Compound & Symmetry & Case & observed & Method & Remark & Result \\
\hline
PbHg3S2Se2 & Pmm2, No. 25 & Aem2 atomic arrangement & - & DFT-PBEsol & - & energy per atom referenced to the Fmm2 atomic arrangement -1.888 meV per atom \\
La4SnAsTe2 & P2/m & - & - & r²SCAN+SOC & - & DOS within ~0.2 eV of EF 0.337 states/eV per atom \\
Au7Al & Fm-3m, No. 225 & - & - & r²SCAN+SOC & - & DOS within ~0.2 eV of EF 0.292 states/eV per atom \\
V2CAs2 & R-3m, No. 166 & (0001) biaxial strain, ε = -0.75% & - & rev-vdW-DF2 & - & elastic strain energy 1.580 meV per atom; average in-plane stress (σxx + σyy)/2 (tensile > 0) -2.141 GPa \\
MgSb4Te7 & P-3m1 & - & - & DFT (LDA) & - & theoretical E_gap 0.21 eV \\
La3CuSnS7 & P6_3, No. 173 & - & - & SevenNet-0 (machine-learned potential) & - & bulk modulus B 48 GPa \\
Ir5Ni3 & I-4m2 & -2.4% biaxial strain in the (001) plane, other dimensions held & - & CHGNet 0.3.0 (machine-learned potential) & - & elastic strain energy 32.00 meV per atom; average in-plane stress (σxx + σyy)/2 (tensile > 0) -17.95 GPa \\
LiSeAsS & Cm & -1% biaxial strain in the (100) plane & - & DFT-HSE06 & - & mean atomic volume 20.0 Å³ per atom \\
Ti2V4MoWGe4 & Cm & - & - & AM05 & doubtful: it includes the strain energy of another functional's geometry & ΔHf -0.18 eV per atom \\
LiBa2RuO6 & Fm-3m, No. 225 & - & - & DFT-HSE06 & - & DOS within ~0.2 eV of EF 0.472 states/eV per atom \\
ordered Ba0.25Sr0.75O2 & Fmmm, No. 69 & uniaxial strain ∥ [001]: -1% & - & RS-DDH & - & theoretical lowest direct bandgap 5.348 eV \\
C12H12Cl4CuN2 & P-1 & - & volume 11.58 Å³/atom (273 K, diffraction) & HSE06+D3(BJ) & - & mean atomic volume 11.3 Å³ per atom \\
Ta2Se3 & P2_1/m, No. 11 & ε = +1.5% along [100], all other strain components zero & - & AM05 & - & DOS within ~0.2 eV of EF 0.432 states/eV per atom \\
MgCu2-type YNi2 & - & - & - & DFT-r2SCAN & - & DOS within ~0.2 eV of EF 0.480 states/eV per atom \\
Hg7Al & Fm-3m, No. 225 & - & - & PET-OMat-S (machine-learned potential) & - & mean atomic volume 26.1 Å³ per atom \\
Hf2Co6B & Fm-3m, No. 225 & (001) biaxial strain, ε = -1.5% & - & DFT-PBEsol & - & DOS within ~0.2 eV of EF 0.824 states/eV per atom; spin polarization P close to the Fermi level 6.97 %; highest spin moment of any atom 0.315 μ_B; elastic strain energy 6.062 meV per atom; average in-plane stress (σxx + σyy)/2 (tensile > 0) -5.771 GPa \\
CrNb2CN2 & P-3m1, No. 164 & - & - & DFT-r2SCAN & - & DOS within ~0.2 eV of EF 0.273 states/eV per atom; spin polarization P close to the Fermi level -4.40 %; highest spin moment of any atom 2.833 μ_B \\
Cs3Tl2GaO6 & C2/m, No. 12 & - & - & DFT-HSE06 & - & mean atomic volume 16.9 Å³ per atom \\
CaAg6Si2 & P4/mmm, No. 123 & - & - & DFT-r2SCAN & - & mean atomic volume 18.3 Å³ per atom \\
RhInCu2 & Pmm2, No. 25 & - & - & DFT-PBEsol & without LO-TO splitting & highest-frequency Γ mode without LO–TO splitting 243 cm⁻¹ \\
KMg4PAs2 & P4/mmm, No. 123 & - & - & DFT-r2SCAN & - & hole effective mass mh* harmonically averaged over directions 0.648 m0 \\
ZrFeCoIn & F-43m, No. 216 & - & - & DFT-r2SCAN & - & mean atomic volume 15.0 Å³ per atom \\
α-tetrafluoromethane & - & pressure: 4 GPa & CF4 (C2/c) at ambient pressure: volume 13.28 Å³/atom (diffraction) & r²SCAN+D4 & - & mean atomic volume 10.1 Å³ per atom \\
Mg2In2Se3Te2 & P-3m1, No. 164 & - & - & PET-OMat-S+D3(BJ) (machine-learned potential) & without LO-TO splitting & highest-frequency Γ mode without LO–TO splitting 297 cm⁻¹ \\
W2TiS5Te & Cm, No. 8 & (001) biaxial strain, ε = +0.5% & - & GFN1-xTB (tight binding) & doubtful: it relaxed to a cell whose proportions differ from the given one's by over 8% & mean atomic volume 17.3 Å³ per atom \\
N2S3O2 & C2/c, No. 15 & - & - & r²SCAN+D3(BJ) & - & mean atomic volume 16.6 Å³ per atom \\
NbRu2CoAl2 & Pmma & - & - & SevenNet-0 (machine-learned potential) & - & lowest zone-center optical phonon frequency (negative if imaginary) 35.51 cm⁻¹ \\
SrBi2TiO6 & R3, No. 146 & - & - & DFT-HSE06 & - & theoretical E_gap 3.96 eV \\
Ca4CoSe5 & R-3m, No. 166 & - & - & MACE-MPA-0 (machine-learned potential) & without LO-TO splitting & highest-frequency Γ mode without LO–TO splitting 258 cm⁻¹ \\
LaNi2S4 & I4_1/a, No. 88 & - & - & DFT-r2SCAN & - & net magnetization 0.14 μ_B/atom \\
NbCo2Al3 & P4/mmm, No. 123 & - & - & SevenNet-0 (machine-learned potential) & - & ΔHf -0.57 eV per atom \\
SrAg6F8 & R-3, No. 148 & - & - & DFT-r2SCAN & - & mean atomic volume 15.6 Å³ per atom \\